At the DFT (PBEsol) level, IrPtAl2 (Cmmm, no. 65) shows an average volume per atom of 13.9 A^3/atom.
According to r2SCAN meta-GGA, Fe6CoNi2Pd3 (C2/m) has an average volume per atom of 12.6 A^3/atom.
At the WC level, 2H-CuAlO2 (P63/mmc, no. 194) ((11-20) biaxial strain, ε = -2.4%) shows an average volume per atom of 9.7 A^3/atom. Experiment gives unstrained CuAlO2 (P63/mmc) a volume of 9.99 Å³/atom (diffraction).
At the HSE06 hybrid DFT level, HfCoGa5 (P4/mmm) shows an average volume per atom of 15.8 A^3/atom.
At the MACE-MPA-0 (machine-learned potential) level, Hf2PdAg (P4/mmm, no. 123) shows an average volume per atom of 19.1 A^3/atom.
At the DFT (PBEsol) level, Cs2AgBiBr6 (Fm-3m) shows an average volume per atom of 35.0 A^3/atom.
At the PET-MAD-S 1.6 (machine-learned potential) level, WVRu6 (P-6m2, no. 187) shows an average volume per atom of 13.8 A^3/atom.
According to HSE06 hybrid DFT, Mo2IrSi3 (P4/mmm) has an average volume per atom of 13.4 A^3/atom.